Calculated properties

Q: What does the RPA on formation and cohesion (on r2SCAN's orbitals) give for HfTaC2 (space group R-3m)?
A: The cohesive energy by the RPA is 8.10 eV per atom and the formation energy by the RPA is -0.94 eV per atom.

Task: estimate the r²SCAN result for La3AlS6 (space group No. 36).
Answer: volume 26 Å³/atom

Task: estimate the r2SCAN+rVV10 result for the (120) surface of As4Se4 (space group P21/c).
Answer: surface energy 0.2 J/m2

When RbI (Fm-3m) is measured, the band gap is 6.1 eV (rocksalt).
Q: What does HSE06 give for rock-salt RbI?
A: The calculated band gap is 4.8 eV.